formula  symmetry  method  result  measured
NiAuPd3Ga  P-6m2  optPBE-vdW  DOS within ~0.2 eV of E<sub>F</sub> 0.567 states/eV per atom  -
PbPt<sub>5</sub>P  P4/mmm  DFT (PBEsol)  lowest ω<sub>opt</sub>(Γ) (< 0 if imaginary) 39.12 cm⁻¹  -
GaW<sub>2</sub>C  P6<sub>3</sub>/mmc  PET-OMAD-S (machine-learned potential)  V/N 13.2 Å³/atom  -
HgCs<sub>2</sub>Se<sub>2</sub>  C2/m  r2SCAN0  computed E<sub>g</sub> 3.41 eV  HgCs2Se2 (Pbam): band gap = 2.9 eV (powder, diffuse reflectance)